DFT results

YScLa2O6 (space group P4/mmm, No. 123) by DFT-PBE (remark: doubtful: it includes the strain energy of another functional's geometry) → energy of formation -3.13 eV per atom
β-ZrNCl, -4.5% biaxial strain in the (0001) plane by PET-OMat-S+D3(BJ) (machine-learned potential) → energy relative to the unstrained cell 60.10 meV/atom, mean in-plane stress, positive in tension -13.39 GPa
ZrTi2PbO6 (space group P4/mmm, No. 123) by DFT-PBEsol (remark: doubtful: it includes the strain energy of another functional's geometry) → energy of formation -2.66 eV per atom
NbInO2S2 (space group P2_1, No. 4) by DFT-PBE → mean electron mass 0.86 electron masses
IrW5 (space group Cmmm, No. 65), at 7.5 GPa by DFT-PBEsol (remark: doubtful) → lattice constant b 12.95 Å
Ga7Cs (space group R-3m, No. 166) by MS2 → volume 23.0 Å³ per atom [measured: volume = 22.97 Å³/atom (diffraction)]
PbLi2GeS4 (space group I-4, No. 82) by PBE+D3(BJ) → energy of formation -0.83 eV per atom
AlInPSb (space group Pmm2, No. 25), -1% uniaxial strain along [001] by HSE06@PBE → theoretical band gap 0.89 eV